Computed values

Within PET-OMAD-S (machine-learned potential), substitutional Sc on the Nb site in NbSF₂ [P4/mmm, No. 123] (substituted fraction x = 1/8) is found to have a substitution energy of -3.46 eV.

Within DFT (PBE), MoFePtNi [P4mm, No. 99] is found to have a lowest q = 0 optical phonon frequency ν_opt (minus sign if imaginary) of 109.5 cm⁻¹.

A neutral Pd-on-Y antisite defect in Y₃Pd₄ [R3̄, No. 148] (28-atom simulation cell, Y-rich chemical potentials) was studied in r2SCAN meta-GGA, where its defect formation energy equals 3.27 eV.

WSnS₄ [Pmma, No. 51] was studied in r2SCAN meta-GGA, where its density of states within about 0.4 eV of the Fermi energy equals 0.288 states/eV per atom.

In experiments on CdF2 (fluorite, Fm-3m), the electron affinity is 4 eV (single crystal, photoemission yield). Within HSE06@PBE, the (111) face of fluorite CdF₂ (19.0 Å thick) is found to have a CBM depth below vacuum of 4.98 eV.

Within DFT (PBEsol), Pd₁₂In₃Pb [Im3̄m, No. 229] is found to have a calculated band gap Eg of 0.00 eV.

Experimentally, GaTe (C2/m) has an ionisation energy of 4.95 eV. A sheet of hexagonal GaTe [P63/mmc] (4 layers) was studied in PBE+D3(BJ), where its E_vac − E_VBM equals 4.61 eV.

Within DFT (PBE), Co₄Ni₃Cu₅ [Pmm2, No. 25] is found to have an a-axis lattice constant of 2.492 Å, a cell length b of 4.149 Å, a lattice constant c of 13.16 Å, a theoretical density of 8.899 g/cc, a mean distance to the closest neighbouring atom of 2.482 Å and a mean nearest-neighbour (NN) distance of nickel for a coordination number of 12 of 2.516 Å.

Within DFT (PBEsol), Ba₃SrSn₄O₁₂ [P4̄2m, No. 111] (remark: doubtful: it includes the strain energy of another functional's geometry) is found to have an E_form of -2.33 eV per atom.

A neutral As-on-P antisite (site 3 of 5) in a sheet of Ge5SiAsP5 (36-atom cell) was studied in DFT (PBEsol) (remark: doubtful), where its E_vac − E_VBM equals 5.57 eV.

Within RPBE+D3, In₄Sb₃As [I4̄2m, No. 121] is found to have a density of states within about 0.4 eV of the Fermi energy of 0.447 states/eV per atom.

1T-HfS2 [P-3m1] was studied in r2SCAN meta-GGA (remark: doubtful: it includes the strain energy of another functional's geometry), where its E_form equals -1.83 eV per atom.

Within HSE03, a neutral Se vacancy defect in a sheet of Al₂SeS (36-atom supercell) is found to have a calculated widest DOS gap near the Fermi level EF of 1.846 eV and a calculated E_LUMO − E_HOMO of 1.846 eV.

As measured, BaMn2Sb2 (I4/mmm) has an ordered moment of 3.83 μB (for Mn, at 6 K, by neutron diffraction, on a single crystal). Within DFT (PBEsol), BaMn₂Sb₂ [I4/mmm, No. 139] (remark: not the ground state) is found to have a density of states within about 0.2 eV of the Fermi energy of 0.900 states/eV per atom, a near-EF spin polarization of -35.82 % and a largest atomic spin magnetic moment of 3.248 μ_B.

Within DFT (PBEsol), the (112̄0) face of InGaAlSb₃ [P3m1, No. 156] (8.9 Å thick) is found to have an E_vac − E_VBM of 4.69 eV.

MgCd3O4 [P-43m] was studied in r2SCAN meta-GGA (remark: doubtful: it includes the strain energy of another functional's geometry), where its mixing energy relative to CdO and MgO in the F4̄3m structure equals 2.992 meV per atom.

Within MACE-MPA-0 (machine-learned potential), a neutral V-on-Nb antisite (site 3 of 3) in Nb3VSe8 [P3m1] (36-atom cell, from the pure elements) (remark: doubtful: it includes the strain energy of another functional's geometry) is found to have a defect formation energy of 0.35 eV.

Within TPSS, substitutional Ge on the Si site (site 4 of 8) in WMoSi₄ [P2, No. 3] (substituted fraction x = 1/24) (remark: doubtful: it includes the strain energy of another functional's geometry) is found to have a substitution energy of 0.74 eV.

Within HSE06@PBE, HfZrO₄ [I4₁/a, No. 88] is found to have a calculated smallest direct gap of 6.329 eV.

Within DFT (PBE), the (112̄0) face of WC-type ZrTe (15.2 Å thick) is found to have a surface energy γ of 1.04 J/m^2.

Within r2SCAN meta-GGA, Nb substituting for Ta (next to 2 Ta and 6 W) in TaW [P2/m] (1 in 16) is found to have an a-axis lattice constant of 2.810 Å, a cell length b of 4.571 Å, a lattice constant c of 10.51 Å, a mean dopant–neighbour distance over the 8 closest atoms of 2.782 Å and a relative change in volume per atom of -0.014 %.

Neutral Li in an interstitial position in 1T-TiSe₂ (27-atom supercell) was studied in r2SCAN+rVV10, where its density of states within about 0.4 eV of the Fermi energy equals 0.295 states/eV per atom.

The (10-10) surface of PdNi2 [P-3m1] (11.4 Å film) was studied in r2SCAN meta-GGA, where its work function φ equals 4.72 eV.

Within r2SCAN meta-GGA, the (112̄0) face of MgHgTe₂ [R3m, No. 160] (4.6 Å thick) is found to have a surface energy γ of 0.23 J/m^2.

Within MACE-MPA-0 (machine-learned potential), Ba2PbTi3O9 [P3m1] is found to have a maximum zone-centre phonon frequency ω_max of the modelled cell of 772.7 cm⁻¹.

A neutral H interstitial in Cs2Se [Pnma] (24-atom cell) was studied in DFT (PBE), where its total spin moment ms of the cell equals 1 μ_B and its largest atomic spin magnetic moment equals 0.388 μ_B.

Within SevenNet-l3i5 (machine-learned potential), Au5CuSn6 [P-3m1] is found to have a Hill-averaged shear modulus GH of 14.70 GPa, an E_VRH of 41.19 GPa, an elastic stiffness c11 of 88.53 GPa, an elastic stiffness c12 of 62.18 GPa, an elastic stiffness c13 of 58.28 GPa and an elastic stiffness c33 of 87.79 GPa.

YIn2N3 [P-3m1] was studied in RPBE, where its calculated band gap Eg equals 0.99 eV.

Within r2SCAN meta-GGA, Pt₈Ge₃Si₅ [Pm, No. 6] is found to have an a-axis lattice constant of 5.663 Å, a cell length b of 7.302 Å and a lattice constant c of 6.037 Å.

Substitutional Hf on the Ti site in TiAl₃ [C2/m, No. 12] (substituted fraction x = 1/6) was studied in DFT (PBEsol), where its substitution energy equals 0.20 eV.

Within DFT (PBEsol), a (111)-cut slab of In (roughly 9 Å in thickness, outermost In sites occupied by Sb) (remark: doubtful) is found to have a work function φ of 4.06 eV.

Within TASK, a neutral Ga vacancy (next to 1 Ga and 3 P) in Ga4P3As [R-3m] (32-atom cell) (remark: doubtful: the moment doesn't fit the electron count, so bands are partly filled on this k-mesh) is found to have a total spin moment ms of the cell of 0.556 μ_B and a largest atomic spin magnetic moment of 0.065 μ_B.